Fe3NiSi4 (R3, No. 146) by GAM => formation energy per atom -0.88 eV/atom
Rb2VSeCl5 (I4mm), on the lattice of Rb2NbSeCl5 by LDA => calculated bandgap 0.58 eV
AgNiRhCl6 (P-31m), on the lattice of KNiRhCl6 by rev-vdW-DF2 => calculated bandgap 0.70 eV
CrPt6As (P4/mmm, No. 123) by HLE17 => mean density of states in a window of roughly ±0.2 eV centred on EF 0.897 states/eV per atom, spin polarisation near the Fermi level 26.21 %, maximum local spin moment 3.873 Bohr magnetons
CuCr5Se8 (F-43m) by r²SCAN-L => mean density of states in a window of roughly ±0.4 eV centred on EF 0.297 states/eV per atom, spin polarisation near the Fermi level 92.41 %, maximum local spin moment 3.454 Bohr magnetons
CS2 (P4_2/mnm, No. 136), (001)-plane biaxial strain: +1.5% by vdW-DF => volume per atom 27.5 A^3/atom
C6H2Cl2O4 (P2_1/c, No. 14) by PBEsol+D3(BJ) => electron effective mass 2.43 m_e
Mg3AuAg2 (P4/mmm, No. 123) by PBEsol => mean density of states in a window of roughly ±0.2 eV centred on EF 0.289 states/eV per atom
Sc2Hf2O7 (Fd-3m, No. 227) by PBEsol => volume per atom 11.8 A^3/atom
SeO3 (Cmcm), at 1 GPa by HSE06+D3 => volume per atom 18.6 A^3/atom [lab value: SeO3 (P-421c) at ambient pressure: volume 15.32 Å³/atom (diffraction)]
Y3ZnN (P4/mmm) by N12-SX => calculated bandgap 0.00 eV
HfTiPtS6 (Cm, No. 8) by BEEF-vdW (remark: doubtful: it includes the strain energy of another functional's geometry) => formation energy per atom -1.07 eV/atom
Li3Cu3P2S8 (P1) by HSE06 => ρ_calc 2.974 g cm⁻³, mean nearest-neighbor separation 2.163 Å, a-axis lattice constant 6.101 Å, unit-cell parameter b 6.324 Å, unit-cell edge length c 7.669 Å, mean distance d_avg of the 4 nearest atoms from the Li site 2.450 Å
Sr2Co3Ag4 (Fmmm, No. 69) by MACE-MPA-0 (machine-learned potential) (remark: not the ground state) => volume per atom 19.5 A^3/atom
CoPdO3 (R3c, No. 161), R3 ordering, 100% unlike pairs by r2SCAN => ρ_calc 7.171 g cm⁻³, mean nearest-neighbor separation 1.924 Å
Ge3PO4F3 (P1, No. 1) by GW (G0W0@HSE06) => calculated bandgap 6.91 eV